Calculated properties

r²SCAN+U predicts that Ca2TaVO6 [P21/c] has an E_form of -3.24 eV atom⁻¹. r²SCAN+rVV10 predicts that Ga2TeSe4 [I4/m] has an E_form of -0.51 eV atom⁻¹. r²SCAN+U gives Ni15O28 [P-1] an E_form of -0.73 eV atom⁻¹. r²SCAN gives K2NaRhF6 [Fm-3m] an E_form of -2.65 eV atom⁻¹. r²SCAN+rVV10 gives B3 MgSe an E_form of -1.45 eV atom⁻¹. Measurements on MgSe (Fm-3m) find a formation enthalpy of -293 kJ/mol (powder, tabulated experimental enthalpy). r²SCAN predicts that BaLa2WO7 [P21/c] has an E_form of -3.28 eV atom⁻¹. r²SCAN+rVV10 predicts that NH3 [P213] has an E_form of -0.36 eV atom⁻¹. r²SCAN+rVV10 gives HfS2 [R-3m] an E_form of -1.80 eV atom⁻¹. r²SCAN+rVV10 predicts that WMo2Te2Se4 [P3m1] has an E_form of -0.52 eV atom⁻¹. r²SCAN gives HfNi4As2 [P42/mnm] an E_form of -0.51 eV atom⁻¹. r²SCAN predicts that Ba3Sc2MoO9 [P-3m1] has an E_form of -3.25 eV atom⁻¹. r²SCAN predicts that KGe3TaO9 [P-6c2] has an E_form of -2.21 eV atom⁻¹.